{"compound": "hexagonal Mg₂Ni", "system": "+2.4% biaxial strain in the (11-20) plane", "method": "LDA", "density of states within about 0.4 eV of the Fermi level [states/eV per atom]": 0.535}
{"compound": "Ru₂Cu₅Al₅", "space_group": "R3, #146", "system": "-1% biaxial strain in the (0001) plane", "method": "PBE", "density of states within about 0.4 eV of the Fermi level [states/eV per atom]": 0.436, "energy relative to the unstrained cell [meV/atom]": 2.221, "mean in-plane stress, positive in tension [GPa]": -2.601}
{"compound": "InGa4AlAs6", "space_group": "P3m1", "method": "PET-OMat-S (machine-learned potential)", "bulk modulus [GPa]": 57}
{"compound": "ScInO3", "space_group": "R3c", "system": "+1.5% biaxial strain in the (10-10) plane", "method": "PBEsol", "hole mass (harmonic mean over directions) [m_e]": 1.697, "energy relative to the unstrained cell [meV/atom]": 4.007, "mean in-plane stress, positive in tension [GPa]": 3.739}
{"compound": "LiCrS₂", "space_group": "C2/m, #12", "system": "+1% uniaxial strain along [001], other dimensions held", "method": "PBEsol", "net magnetic moment [μB per atom]": 0.0}
{"compound": "PbSiC₂", "space_group": "P3m1, #156", "method": "PBEsol", "remark": "doubtful: the gap is so narrow that the bands may be inverted", "hole mass (harmonic mean over directions) [m_e]": 0.203}
{"compound": "CsNaSn2Cl6", "space_group": "P4/mmm", "method": "PBEsol", "density [g/cm³]": 3.060, "mean distance to the nearest neighbour [Å]": 2.949, "lattice constant a [Å]": 5.475, "lattice constant c [Å]": 10.97, "mean distance from the Na site to its 12 nearest neighbours [Å]": 3.806}
{"compound": "CsNdTe₂", "space_group": "R3̄m, #166", "measured": "volume = 40.78 Å³/atom (diffraction)", "method": "PBEsol", "volume [Å³ per atom]": 40}
{"compound": "BST50", "space_group": "P4/mmm, #123", "method": "RPBE+U", "remark": "doubtful", "hole mass (harmonic mean over directions) [m_e]": 1.135}
{"compound": "Na₂TaNbO₆", "space_group": "R3̄, #148", "method": "HSE06@PBE", "computed band gap [eV]": 4.2}
{"compound": "CdHgSTe", "space_group": "P3m1, #156", "method": "SevenNet-0+D3(BJ) (machine-learned potential)", "shear modulus (Hill average) [GPa]": 5.03, "Young's modulus (Hill average) [GPa]": 14.54, "elastic constant C11 [GPa]": 51.98, "elastic constant C12 [GPa]": 40.61, "elastic constant C13 [GPa]": 35.69, "elastic constant C33 [GPa]": 63.16}
{"compound": "Nb₂TaRu₃", "space_group": "P4/mmm, #123", "method": "PBE", "density of states within about 0.2 eV of the Fermi level [states/eV per atom]": 1.028, "Drude plasma energy (mean over directions) [eV]": 5.226, "Drude plasma energy (in the basal plane) [eV]": 5.414, "Drude plasma energy (along c) [eV]": 4.828, "resistivity times mean free path, ρλ (mean over directions) [10⁻¹⁶ Ω m²]": 7.859, "resistivity times mean free path, ρλ (in the basal plane) [10⁻¹⁶ Ω m²]": 7.667}
{"compound": "Sc₄AlN₅", "space_group": "I4/mmm, #139", "system": "-2% uniaxial strain along [100]", "method": "PBE", "lattice constant c [Å]": 22.20, "density [g/cm³]": 4.240, "mean distance to the nearest neighbour [Å]": 2.149, "shortest distance from Al to its first shell of neighbours [Å]": 2.092, "longest distance from Al to its first shell of neighbours [Å]": 2.210, "mean transverse strain [%]": 0.365}
{"compound": "Si₄GeSn₃", "space_group": "P2, #3", "system": "-3% biaxial strain in the (001) plane, other dimensions held", "method": "MACE-MPA-0 (machine-learned potential)", "energy relative to the unstrained cell [meV/atom]": 21.92, "mean in-plane stress, positive in tension [GPa]": -4.905}
{"compound": "corundum-type indium sulfide", "measured": "In2S3 (β, I41/amd): band gap = 2.1 eV (indirect)", "method": "PBE0@PBE", "computed band gap [eV]": 1.7}
{"compound": "InLiO", "space_group": "P4/mmm, #123", "method": "PBEsol", "density of states within about 0.4 eV of the Fermi level [states/eV per atom]": 0.164}